Formula	Space group	Case	Method	Calculated band gap [eV]	measured
TaTiN2	#36	-	hybrid DFT (HSE06)	0.00	-
MgHg2Zn3Te6	#156	-3.6% strain along [0001], no Poisson relaxation	hybrid DFT (HSE06)	1.32	-
LaSc3O6	#148	-	PBEsol0+SOC	6.30	-
In4HfO8	#12	-	DD-RSH-CAM	4.55	-
SrCl4	#2	-	DD-PBE0	5.29	-
AgMn2InTe4	#121	+1.5% equibiaxial strain in (001), other strain components zero	PBEsol+U	1.07	-
YGa	#63	lattice parameters set to YSi values	DFT-PBEsol	0.00	-
hcp magnesium	#194	-1.2% strain applied along the [11-20] axis	hybrid DFT (HSE06)	0.00	unstrained Mg (P63/mmc): band gap = 0 eV (a metal, no gap)
AlSb	P63/mmc	-	hybrid DFT (HSE06)	0.00	AlSb (F-43m): band gap = 1.63 eV (300 K, bulk)
CaN6	Fddd	-	r²SCAN+D3(BJ)	3.91	-
strontium yttrium oxide	#227	-	DD-RSH-CAM	6.86	SrY2O4 (Pnma): band gap = 6.1 eV (vacuum-ultraviolet reflectance)
Ti4In3	P6/mmm	-	DFT-PBEsol	0.00	-